{"compound": "SnHf2", "space_group": "P6_3/mmc", "method": "HISS", "atomic volume [Å3/atom]": 21}
{"compound": "GaS", "space_group": "P6_3/mmc", "method": "PBEsol+D3(BJ)", "atomic volume [Å3/atom]": 17}
{"compound": "Se5S3", "space_group": "P1", "method": "LDA", "remark": "doubtful: it relaxed to a cell whose proportions differ from the given one's by over 8%", "atomic volume [Å3/atom]": 24}
{"compound": "Ti3NbAl4", "space_group": "Pm", "method": "PBEsol", "atomic volume [Å3/atom]": 16}
{"compound": "W2ZnSe4", "space_group": "Fd-3m", "method": "MS-B86bl", "atomic volume [Å3/atom]": 21}
{"compound": "Al6AgCuTa4", "space_group": "C2/m", "method": "r2SCAN", "atomic volume [Å3/atom]": 16}
{"compound": "BiAlCu", "space_group": "P6_3mc", "method": "PET-OMAD-S (machine-learned potential)", "atomic volume [Å3/atom]": 21}
{"compound": "CrRbF6", "space_group": "R-3", "system": "-2.4% biaxial strain in the (0001) plane", "method": "PBEsol", "atomic volume [Å3/atom]": 15}
{"compound": "Sn2Ir3Ti3Li3Si", "space_group": "Imm2", "method": "r²SCAN+D3(BJ)-ATM", "atomic volume [Å3/atom]": 15}
{"compound": "δ-WN", "system": "+2% biaxial strain in the (10-10) plane", "method": "vdW-DF3-opt2", "atomic volume [Å3/atom]": 11, "experimental value": "unstrained WN (P-6m2): volume 10.23 Å³/atom (diffraction)"}
{"compound": "VSi", "space_group": "P213", "method": "rev-vdW-DF2", "atomic volume [Å3/atom]": 13}
{"compound": "ordered Mg0.75Hg0.25S", "space_group": "P-43m", "method": "r2SCAN", "atomic volume [Å3/atom]": 23}